First-principles data

Task: estimate the r2SCAN0 result for 1T-ZrS₂ (remark: the highest of several in any direction).
Answer: wavenumber of the LO mode at the zone centre 366 cm^-1

Task: estimate the r²SCAN result for B2 CsCl.
Answer: bulk modulus B0 18 GPa
In experiments on CsCl (Pm-3m), the bulk modulus is 18.27 GPa (CsCl structure, 298 K, from single-crystal elastic constants).

Q: What does CAM-B3LYP give for Nd2Te3 (Pnma) (on the r2SCAN+rVV10 structure) (remark: 4f levels left out)?
A: The calculated smallest valence-to-conduction band separation at the same k-point is 2.78 eV.
As measured, Nd2Te3 (Th3P4 type, I-43d) has a band gap of 0.6 eV.

Q: What does r2SCAN+rVV10 give for K₄GeP₄S₁₂ (C2/c)?
A: The lattice parameter a is 11.992 angstrom, the length of lattice vector b is 7.764 angstrom, the lattice parameter c is 23.176 angstrom and the ∠(a, c) is 99.81 deg.

Task: estimate the revPBE result for Pt₂Si (platinum silicide) (I4/mmm).
Answer: lattice parameter a 3.986 angstrom and lattice parameter c 6.036 angstrom
Experimentally, it has a = 3.933, c = 5.91 Å.

Q: What does revTPSS give for ZrI₃ (zirconium iodide) (Pmmn) (remark: it relaxed far from the starting structure)?
A: The formation energy is -1.01 eV/atom.
When ZrI3 (phase not stated) is measured, the formation enthalpy is -397.48 kJ/mol (298 K).

Task: estimate the HSEsol result for SrGeO₃ (Pm3̄m).
Answer: cell volume per atom 10.7 Å^3/atom
Experiment gives SrGeO3 (C2/c) a volume of 15.91 Å³/atom (293 K, diffraction).

Q: What does HSE give for the Ti-Rh compound TiRh₃ (Pm3̄m)?
A: The cell volume per atom is 13.7 Å^3/atom.
In experiments on it, the volume is 13.96 Å³/atom (diffraction).

Q: What does r2SCAN+D3 give for hydrophilite (CaCl₂)?
A: The lattice parameter a is 6.167 angstrom, the length of lattice vector b is 6.457 angstrom and the lattice parameter c is 4.130 angstrom.
Experimentally, CaCl2 (Pnnm) has a = 6.24, c = 4.2 Å (on the paper's own axes).

Task: estimate the PBE0 result for CdI2-type VCl₂.
Answer: V spin moment 2.49 Bohr magnetons

Task: estimate the r2SCAN+D4 result for chalcopyrite ZnGeP₂ (I4̄2d).
Answer: elastic constant C33 138 GPa, elastic constant C44 72.4 GPa and elastic constant C66 71.3 GPa

Task: estimate the HSE result for Na₂Ti₆O₁₃ (sodium titanium oxide) (C2/m).
Answer: formation energy -3.04 eV/atom
When it is measured, the formation enthalpy is -6320 kJ/mol (powder, 298.15 K, hydrofluoric acid solution calorimetry).

Q: What does HISS give for MnPSe₃ (R3̄) (on the r2SCAN+rVV10 structure)?
A: The calculated Eg is 2.89 eV.
In experiments on it, the band gap is 2.29 eV (295 K, optical transmission).

Q: What does r2SCAN0 give for chalcostibite CuSbS2 (Pnma)?
A: The formation energy is -0.37 eV/atom.
Experimentally, it has a formation enthalpy of -126.9 kJ/mol (powder, 298 K, EMF with a Cu+ solid electrolyte).

Task: estimate the r²SCAN result for hexagonal Ni₂P.
Answer: lattice parameter a 5.809 angstrom and lattice parameter c 3.353 angstrom
Measurements on it find a = 5.864, c = 3.385 Å (hP9).

Task: estimate the DFT-LDA result for alpha-FeP4 (P21/c).
Answer: lattice parameter a 4.542 angstrom, length of lattice vector b 13.471 angstrom, lattice parameter c 6.899 angstrom and ∠(a, c) 101.51 deg